[hybrid DFT (HSE06)] CaV2O6 in C2/m, #12, -4.5% biaxial strain in the (001) plane: calculated direct gap E_g,dir = 4.680 eV
[DFT-PBEsol] Mg2ZnN2 in I4/mmm, #139, at 12 GPa (remark: doubtful: the gap is so narrow that the bands may be crossed or inverted): calculated direct gap E_g,dir = 0.229 eV
[WC] Cu2CdSiS4 in Pmn21, +0.75% uniaxial strain along [010]: calculated direct gap E_g,dir = 1.243 eV; vs measured: unstrained Cu2CdSiS4 (orthorhombic, Pmn21): band gap 2.45 eV
[hybrid DFT (HSE06)] CdSnGeZnS4 in Pm: calculated direct gap E_g,dir = 1.567 eV, hole effective mass (harmonic mean over directions) = 0.726 m_e
[optB86b-vdW] AgLi2PS4 in I-42m, #121: calculated direct gap E_g,dir = 2.524 eV
[hybrid DFT (HSE06)] TeO3 in R-3c, #167, +1.5% uniaxial strain along [0001]: calculated direct gap E_g,dir = 2.815 eV
[RS-DDH] B2AlP2As in I-4m2: calculated direct gap E_g,dir = 1.349 eV
[HSE06+D3] epsilon-InSe: calculated direct gap E_g,dir = 1.216 eV; vs measured: band gap 1.31 eV (4 K, near-band-edge photoluminescence peak)
[DFT (r2SCAN)] YLuO3 in R32, #155: calculated direct gap E_g,dir = 4.848 eV
[MS0] HfAuIn in F-43m: calculated direct gap E_g,dir = 1.016 eV
[evGW0@PBEsol] B4 MgSe, -1% biaxial strain in the (0001) plane: calculated direct gap E_g,dir = 4.444 eV; vs measured: unstrained MgSe (zinc blende, F-43m): band gap 4.05 eV (300 K)
[GW (G₀W₀@r2SCAN)] GaAl2As3 in C2221, #20, on the lattice of GaAl2P3: calculated direct gap E_g,dir = 1.880 eV
[mBEEF] Nb2S5 in Fdd2, #43: calculated direct gap E_g,dir = 1.048 eV
[hybrid DFT (HSE06)] Al2Ga2P3As in P3m1: calculated direct gap E_g,dir = 2.190 eV
[HSE12] RbMgSb in P4/nmm: calculated direct gap E_g,dir = 1.887 eV
[HSE12] NaAlSnTeSe3 in P1, at 4 GPa: calculated direct gap E_g,dir = 3.023 eV
[DFT (LDA)] Cd2SiS4 in I-42m, #121, +1% uniaxial strain along [100]: calculated direct gap E_g,dir = 2.435 eV
[evGW@r2SCAN] Hg2Cd2S3Se in P3m1: calculated direct gap E_g,dir = 0.770 eV
[HISS] Ca3GeS4 in Pmm2, #25: calculated direct gap E_g,dir = 1.804 eV
[hybrid DFT (HSE06)] BSi2P in I-42d, #122, on the lattice of BSi2As: calculated direct gap E_g,dir = 1.087 eV
[DFT (LDA)] GaAl2N3 in P-3m1, #164, +2.4% shear strain between [0001] and [1-100]: calculated direct gap E_g,dir = 3.843 eV; vs measured: GaAl2N3 (alloy, P63mc): band gap 4.87 eV (film, optical transmittance and reflectance)
[PBE0] InAl3Sb4 in Pmm2, #25, +1.6% uniaxial strain along [100], other dimensions held: calculated direct gap E_g,dir = 2.160 eV
[hybrid DFT (HSE06)] AuScTe2 in I-42d: calculated direct gap E_g,dir = 2.055 eV, hole effective mass (harmonic mean over directions) = 1.124 m_e
[hybrid DFT (HSE06)] HfZr2TiO8 in Cmm2, #35: calculated direct gap E_g,dir = 4.368 eV
[r2SCANh] AgZn2InO4 in I-42m, #121, -2% uniaxial strain along [110]: calculated direct gap E_g,dir = 0.874 eV, E_strained − E_unstrained = 1.377 meV per atom, σ (uniaxial, tension positive) = -1.619 GPa
[GW (G₀W₀@r2SCAN)] BeCd2Te3 in P3m1, #156, -2.4% biaxial strain in the (0001) plane: calculated direct gap E_g,dir = 1.926 eV
[HSE12] HfTiPtS6 in P3m1: calculated direct gap E_g,dir = 1.448 eV
[GW (G₀W₀@r2SCAN)] CaBeZn2O4 in I-42m, #121: calculated direct gap E_g,dir = 4.228 eV
[hybrid DFT (HSE06)] AgZnScSe3 in Cm, #8, on the lattice of AgZnGaSe3: calculated direct gap E_g,dir = 2.314 eV
[hybrid DFT (HSE06)] Li2MgGeTe4 in I-4, #82: calculated direct gap E_g,dir = 2.164 eV, hole effective mass (harmonic mean over directions) = 0.431 m_e
[DFT (r2SCAN)] Rb2KI3 in P-3m1, #164: calculated direct gap E_g,dir = 4.468 eV
[HISS+SOC] ZrS3 in P21/m, #11, +3% uniaxial strain along [010]: calculated direct gap E_g,dir = 2.595 eV; vs measured: unstrained ZrS3 (ZrSe3 type, P21/m): smallest direct gap 2.57 eV (single crystal, E perpendicular to b, optical absorption)